First-principles data

| formula | space group | system | functional | result | experiment |
|---|---|---|---|---|---|
| rhombohedral BaAl$_2$TiO$_6$ | #155 | - | SevenNet-l3i5+D3(BJ) (machine-learned potential) | frequency of the lowest Γ-point optical mode (negative values denote imaginary frequencies) -309.2 cm-1 | - |
| trigonal SrMg$_2$Bi$_2$ | #164 | - | DFT (PBEsol) | enthalpy of formation -0.62 eV per atom | - |
| Pt3Al | Pm-3m | +3% uniaxial strain along [110] | SCAN | electronic DOS in a window of about ±0.2 eV centered on the Fermi energy 0.555 states/eV per atom; average Fermi velocity 3.912 10⁵ m/s | - |
| K3AgO2 | Pn-3m | at 4 GPa | revTPSS | calculated energy band gap 0.20 eV | - |
| tetragonal Sr$_2$ZrSnO$_6$ | #87 | +2.25% biaxial strain in the (001) plane | DFT (r2SCAN) | out-of-plane strain normal to (001) -1.258 % | - |
| rhombohedral NaAgFBr | #160 | - | WC | volume 19.1 Å³/atom | - |
| tetragonal Co$_3$Pt$_2$Si$_{10}$ | #139 | -1.5% biaxial strain in the (100) plane | DFT (PBEsol) | electronic DOS in a window of about ±0.4 eV centered on the Fermi energy 0.231 states/eV per atom; energy relative to the unstrained structure 6.029 meV/atom; ⟨σ$_∥$⟩ (tension positive) -4.650 GPa | - |
| trigonal RuZrTiN$_3$ | #156 | - | SevenNet-0 (machine-learned potential) | c$_{11}$ -269.9 GPa; c$_{12}$ 801.6 GPa; c$_{13}$ 221.1 GPa; c$_{33}$ 241.8 GPa; c$_{44}$ -12.36 GPa | - |
| zinc-blende ZnO | - | - | DFT-LDA | volume 11.3 Å³/atom | ZnO (P63mc): volume 11.90 Å³/atom (293 K, diffraction) |
| Hg2SSe | P3m1 | +2% uniaxial strain along [0001] | PET-OMat-S (machine-learned potential) | energy relative to the unstrained structure 2.071 meV/atom; axial stress under uniaxial loading (tensile positive) 1.150 GPa | - |
| rhombohedral Hf$_3$Nb$_2$C$_5$ | #166 | +2.4% biaxial strain in the (0001) plane | DFT-LDA | out-of-plane strain normal to (0001) -1.437 % | - |
| trigonal MgZnSSe | #156 | - | DFT-LDA | average electron effective mass 0.17 m0 | - |
| trigonal Zn$_3$HgSTe$_3$ | #156 | - | DFT-LDA | calculated energy band gap 0.00 eV | - |
| trigonal TaNbCN | #156 | -1.2% biaxial strain in the (0001) plane | optB88-vdW | electronic DOS in a window of about ±0.2 eV centered on the Fermi energy 0.578 states/eV per atom | - |
| orthorhombic TiGe$_2$ | #71 | - | PW91 | calculated energy band gap 0.00 eV | TiGe2 (Fddd): band gap 0 eV (metallic, no gap) |
| tetragonal LaC2 | I4/mmm | at 2 GPa | SevenNet-0 (machine-learned potential) | volume 16.8 Å³/atom | LaC2 (I4/mmm) at ambient pressure: volume 16.95 Å³/atom (diffraction) |